| Compound | Space group | Case | experimental value | Method | Remark | Result |
|---|---|---|---|---|---|---|
| C2HfTa | P-4m2 | - | C2HfTa (alloy, Fm-3m): Young's modulus 559.3 GPa | DFT (PBEsol) | - | density of states within about 0.4 eV of the Fermi level 0.334 states/eV per atom; shear modulus (Hill average) 69.30 GPa; Young's modulus (Hill average) 186.7 GPa; energy of mixing from HfC and TaC in the F-43m structure -38.20 meV/atom |
| LaAlGe | I41md | neutral Ge vacancy, 30-atom cell | - | DFT (PBEsol) | - | density of states within about 0.4 eV of the Fermi level 0.406 states/eV per atom |
| B4CoCrFeMo3 | Pm | - | - | DFT (PBE) | - | density of states within about 0.4 eV of the Fermi level 0.718 states/eV per atom; spin polarisation near the Fermi level -3.77 %; largest spin moment on one atom 1.785 μB; energy of mixing from Mo4FeCoB4 and Cr4FeCoB4 in the P4/m structure 14.73 meV/atom |
| CGe7Si8 | Pm | - | - | GFN1-xTB (tight binding) | - | density of states within about 0.4 eV of the Fermi level 0.165 states/eV per atom; energy of mixing from SiGe and SiC in the Pm structure 53.73 meV/atom |
| ordered TaSi0.5Ge0.5 | Imm2 | Bi on the Si site, 1 in every 8 substituted | - | DFT (PBE) | - | density of states within about 0.4 eV of the Fermi level 0.441 states/eV per atom |
| Au2MgO4Si | P-3m1 | - | - | DFT (PBE) | doubtful: the average over energy may be far from the value at the Fermi level itself, and can even change the other way | density of states within about 0.4 eV of the Fermi level 0.533 states/eV per atom |
| ThSi | Pnma | Sc substituting for Th, 1 in 16 | - | DFT (PBEsol) | - | density of states within about 0.4 eV of the Fermi level 0.762 states/eV per atom |
| PtSSe | P-3m1 | Cl on the S site, 1 in every 8 substituted | - | PBE+D3(BJ) | - | density of states within about 0.4 eV of the Fermi level 0.271 states/eV per atom |
| Fe12GePt2Si | I4/mmm | - | - | DFT (PBE) | - | density of states within about 0.4 eV of the Fermi level 0.854 states/eV per atom; spin polarisation near the Fermi level -32.06 %; largest spin moment on one atom 2.671 μB; energy of mixing from Fe6PtGe and Fe6PtSi in the P4/mmm structure 0.919 meV/atom |
| Al6TiW | C2/m | neutral vacancy on the Al sublattice (next to 8 Al, 3 Ti and 1 W), 24-atom host supercell | - | r2SCAN meta-GGA | - | density of states within about 0.4 eV of the Fermi level 0.365 states/eV per atom |
| RuOs3 | Imm2 | - | - | PW91 | - | density of states within about 0.4 eV of the Fermi level 0.678 states/eV per atom |
| C2N3Zr5 | R-3m | P on the C site, 25% P substitution | - | r2SCAN meta-GGA | - | density of states within about 0.4 eV of the Fermi level 0.279 states/eV per atom |
| PdSi | P213 | As substituting for Si, 1 in 16 | - | DFT (PBE) | - | density of states within about 0.4 eV of the Fermi level 0.384 states/eV per atom |
| TiPt3Si4 | Pm | neutral Si vacancy (site 3 of 4), 32-atom cell | - | r2SCAN meta-GGA | - | density of states within about 0.4 eV of the Fermi level 0.458 states/eV per atom |
| C3Si2Ta | P3m1 | - | - | revTPSS | - | density of states within about 0.4 eV of the Fermi level 0.309 states/eV per atom |
| YTaMoW3 | R3m | - | - | DFT (PBEsol) | - | density of states within about 0.4 eV of the Fermi level 0.504 states/eV per atom; energy of mixing from YTaW4 and YTaMo4 in the F-43m structure 2.276 meV/atom |
| NbMoCo4 | F-43m | - | - | vdW-DF-cx | - | density of states within about 0.4 eV of the Fermi level 1.655 states/eV per atom |
| NbMoSe4 | Cm | neutral Nb-on-Mo antisite, 36-atom cell | - | GFN1-xTB (tight binding) | - | density of states within about 0.4 eV of the Fermi level 0.743 states/eV per atom |
| NbS6SnV | Cm | - | - | DFT-LDA | - | density of states within about 0.4 eV of the Fermi level 0.507 states/eV per atom; largest spin moment on one atom 0.000 μB; spin polarisation near the Fermi level 5.83 % |
| Hf2TiN3 | I4/mmm | Sn substituting for Hf, 1 in 10 | - | DFT (PBEsol) | - | density of states within about 0.4 eV of the Fermi level 0.353 states/eV per atom |
| MoS4Ti | P-6m2 | P on the S site (next to 3 Ti), 1 in every 16 substituted | - | PBE+D3(BJ) | - | density of states within about 0.4 eV of the Fermi level 0.257 states/eV per atom |
| A15 trivanadium silicide | Pm-3n | - | - | DFT-LDA | - | density of states within about 0.4 eV of the Fermi level 1.286 states/eV per atom |
| AlGaH9In | P3m1 | - | - | DFT (PBE) | - | density of states within about 0.4 eV of the Fermi level 0.085 states/eV per atom |
| Al6NbTi | C2/m | neutral vacancy on the Al sublattice (next to 8 Al, 2 Nb and 2 Ti), 24-atom host supercell | - | SCAN | - | density of states within about 0.4 eV of the Fermi level 0.473 states/eV per atom |